First-principles data

MACE-MPA-0+D3(BJ) (machine-learned potential) run on HfTiSe4 [I41/amd, no. 141] finished: formation energy = -0.86 eV/atom
DFT (PBEsol) run on SnSiSe4 [Fmm2, no. 42] (remark: doubtful: it includes the strain energy of another functional's geometry) finished: formation energy = -0.25 eV/atom
DFT (LDA) run on SrCaRe2Bi4 [P4mm, no. 99] finished: formation energy = 0.04 eV/atom
DFT (PBEsol) run on Na2PbO2 [P212121] finished: formation energy = -1.27 eV/atom
SevenNet-l3i5 (machine-learned potential) run on Y2TaNbO8 [C2, no. 5] finished: formation energy = -3.17 eV/atom
MACE-MPA-0 (machine-learned potential) run on Pb2HfNbO6 [P4/mmm] finished: formation energy = -2.39 eV/atom
DFT (LDA) run on In4C2Ge [R3m, no. 160] finished: formation energy = 0.84 eV/atom
MS2 run on BiVSe4 [P-6m2] (remark: doubtful: it includes the strain energy of another functional's geometry) finished: formation energy = -0.24 eV/atom
optB86b-vdW run on Sn3Ge4Se7 [C2/m, no. 12] (remark: doubtful: it includes the strain energy of another functional's geometry) finished: formation energy = -0.36 eV/atom
revPBE run on Pb2ZrTiO6 [P4/mmm] (remark: doubtful: it includes the strain energy of another functional's geometry) finished: formation energy = -2.27 eV/atom
DFT (PBEsol) run on calcium metatantalate (CaTa2O6) [P42/mnm, no. 136] finished: formation energy = -3.04 eV/atom
PBE+D3 run on β-silicon nitride finished: formation energy = -1.19 eV/atom [experimental value: formation enthalpy = -828 kJ/mol (powder, 298.15 K, fluorine combustion calorimetry)]